Calculated properties

Calculations on the Cr-Al compound CrAl in No. 63 with r²SCAN yield a density of states within about 0.2 eV of the Fermi level of 0.695 states/eV per atom, a mean Fermi velocity of 3.413 10⁵ m/s, a spin polarisation near the Fermi level of -20.76 % and a largest spin moment on one atom of 2.639 μB.
With LDA (VWN), we obtain for the Mg-Ag compound MgAg₅ in No. 189 a density of states within about 0.2 eV of the Fermi level of 0.283 states/eV per atom.
With TPSS, we obtain for Ag₂HgPbS₂Te₂ in No. 5 a density of states within about 0.2 eV of the Fermi level of 0.198 states/eV per atom.
Calculations on CaYCo2Si in Imm2 with HSE06 yield a density of states within about 0.2 eV of the Fermi level of 0.371 states/eV per atom, a shear modulus (Hill average) of 32.30 GPa, a Young's modulus (Hill average) of 85.41 GPa, a Poisson's ratio (Hill average) of 0.322, a longitudinal speed of sound in a polycrystal of 4.928 km/s and a transverse speed of sound in a polycrystal of 2.524 km/s.
With PBEsol, we obtain for double perovskite Ba₂NiOsO₆ (remark: doubtful) a density of states within about 0.2 eV of the Fermi level of 0.592 states/eV per atom and a largest spin moment on one atom of 1.575 μB. As measured, it has an ordered moment of 2.13 μB (for Ni, 5 K, neutron powder diffraction in 45 kOe).
Calculations on the lanthanum nickel oxide LaNiO₂ in No. 123 with PBEsol yield a density of states within about 0.2 eV of the Fermi level of 0.316 states/eV per atom, a mean Fermi velocity of 4.861 10⁵ m/s, a spin polarisation near the Fermi level of -8.76 %, a shear modulus (Hill average) of 76.25 GPa, a Young's modulus (Hill average) of 198.9 GPa and an elastic constant C11 of 337.3 GPa.
With LDA, we obtain for cobalt phosphorus trisulfide (CoPS₃) in No. 12 a density of states within about 0.2 eV of the Fermi level of 0.535 states/eV per atom.
Calculations on ordered Hf₁.₅Ti₀.₅CrSi₂ in No. 38 (uniaxial [100] strain of +1%) with r2SCAN+SOC yield a density of states within about 0.2 eV of the Fermi level of 0.468 states/eV per atom.
With AM05, we obtain for the Zr-Ru-Au compound Zr₄RuAu in No. 123 a density of states within about 0.2 eV of the Fermi level of 0.626 states/eV per atom.
With r2SCAN+SOC, we obtain for Ni3In in Pm-3m (+4.5% shear strain between [001] and [110]) a density of states within about 0.2 eV of the Fermi level of 0.722 states/eV per atom, a largest spin moment on one atom of 0.337 μB and a largest orbital moment on one atom, in size of 0.026 μB.
With MS2, we obtain for the Sc-Ag-Li-Al compound ScAgLiAl in No. 216 a density of states within about 0.2 eV of the Fermi level of 0.139 states/eV per atom.
With WC, we obtain for the Ti-Ni compound Ti₂Ni₇ in No. 69 a density of states within about 0.2 eV of the Fermi level of 1.010 states/eV per atom.
Calculations on the Zr-Pt-Al compound ZrPtAl in No. 189 (uniaxial [11̄00] strain of -2%) with PBEsol (remark: doubtful: the average over energy may be far from the value at the Fermi level itself, and can even change the other way) yield a density of states within about 0.2 eV of the Fermi level of 0.685 states/eV per atom.
With PBEsol, we obtain for Si₃Se₄ in No. 12 (same cell size and shape as Ge₃Se₄) a density of states within about 0.2 eV of the Fermi level of 0.338 states/eV per atom.
Calculations on Ru3MoN2 in P3m1 (on the lattice of Ta3MoN2) with PBEsol (remark: doubtful: a control may not isolate what it is meant to, or may not be quite as described) yield a density of states within about 0.2 eV of the Fermi level of 0.637 states/eV per atom.
With PBEsol, we obtain for the Ti-Ir compound TiIr₅ in No. 216 (same cell size and shape as TiCo₅) a density of states within about 0.2 eV of the Fermi level of 0.908 states/eV per atom, a shear modulus (Hill average) of 306.3 GPa, a Young's modulus (Hill average) of 833.5 GPa, an elastic constant C11 of 1342 GPa, an elastic constant C12 of 823.8 GPa and an elastic constant C44 of 342.4 GPa.
With r2SCAN+rVV10, we obtain for Pb₂CGe in No. 160 a density of states within about 0.2 eV of the Fermi level of 0.223 states/eV per atom and a mean Fermi velocity of 5.782 10⁵ m/s.
Calculations on bcc chromium metal (+1% (001) biaxial strain, out-of-plane dimension fixed) with TPSS yield a density of states within about 0.2 eV of the Fermi level of 0.694 states/eV per atom, a mean Fermi velocity of 5.273 10⁵ m/s, an energy relative to the unstrained cell of 4.524 meV/atom and a mean in-plane stress, positive in tension of 6.490 GPa.
With PBEsol, we obtain for W2Si3Ge in Amm2 (+2.4% uniaxial strain along [100], other dimensions held) a density of states within about 0.2 eV of the Fermi level of 0.116 states/eV per atom, an energy relative to the unstrained cell of 10.98 meV/atom and a uniaxial stress, positive in tension of 10.35 GPa.
Calculations on the hafnium titanium germanide Hf₂Ti₂Ge₃ in No. 12 with PBEsol yield a density of states within about 0.2 eV of the Fermi level of 0.532 states/eV per atom.
Calculations on the magnesium lanthanum nitride MgLa₂N in No. 194 (same cell size and shape as MgSc₂N) with PBEsol (remark: doubtful) yield a density of states within about 0.2 eV of the Fermi level of 0.989 states/eV per atom.
Calculations on the manganese cobalt boride MnCo₂B₄ in No. 71 with PBEsol yield a density of states within about 0.2 eV of the Fermi level of 0.404 states/eV per atom, a spin polarisation near the Fermi level of 40.58 %, a largest spin moment on one atom of 1.475 μB, a magnetocrystalline anisotropy (positive for an easy axis) of 0.004 meV/atom, a magnetocrystalline anisotropy per volume (positive for an easy axis) of 0.093 MJ/m³ and an orbital moment of the most magnetic element of -0.019 μB.
Calculations on LiAgSi2 in P-6m2 with optPBE-vdW yield a density of states within about 0.2 eV of the Fermi level of 0.217 states/eV per atom, a mean Fermi velocity of 2.670 10⁵ m/s, an elastic constant C11 of 11.18 GPa, an elastic constant C12 of 8.33 GPa, an elastic constant C13 of 0.62 GPa and an elastic constant C33 of 179.6 GPa.
With HSE06, we obtain for the Pd-Au-Cu-Sn compound Pd₄AuCuSn₄ in No. 6 a density of states within about 0.2 eV of the Fermi level of 0.259 states/eV per atom.
With LDA, we obtain for rock-salt tantalum monocarbide in No. 225 (uniaxial [110] strain of +0.8%) a density of states within about 0.2 eV of the Fermi level of 0.315 states/eV per atom and a mean Fermi velocity of 9.483 10⁵ m/s.
Calculations on cobalt monoboride (CoB) in No. 187 (same cell size and shape as RuB) with HSE06 yield a density of states within about 0.2 eV of the Fermi level of 0.242 states/eV per atom, a spin polarisation near the Fermi level of -7.95 % and a largest spin moment on one atom of 1.698 μB.
Calculations on SrPdTl in P-62m with HSE06 (remark: doubtful) yield a density of states within about 0.2 eV of the Fermi level of 0.349 states/eV per atom.
With rev-vdW-DF2, we obtain for the Nb-Ni compound NbNi₅ in No. 216 a density of states within about 0.2 eV of the Fermi level of 0.771 states/eV per atom.
With r²SCAN, we obtain for GeSc2HfO6 in P-6m2 a density of states within about 0.2 eV of the Fermi level of 0.177 states/eV per atom.
With r2SCAN+D3(BJ), we obtain for TaSn₂SSe₅ in No. 156 (under biaxial strain of -2.25% in the (0001) plane) a density of states within about 0.2 eV of the Fermi level of 0.244 states/eV per atom, an energy relative to the unstrained cell of 12.53 meV/atom and a mean in-plane stress, positive in tension of -3.788 GPa.
With HSEsol, we obtain for the vanadium rhenium telluride VReTe₄ in No. 8 (4 GPa) a density of states within about 0.2 eV of the Fermi level of 0.251 states/eV per atom.
Calculations on Ga₃BP₂Sb₂ in No. 8 with PBEsol (remark: doubtful: it relaxed to a cell whose proportions differ from the given one's by over 8%) yield a density of states within about 0.2 eV of the Fermi level of 0.092 states/eV per atom.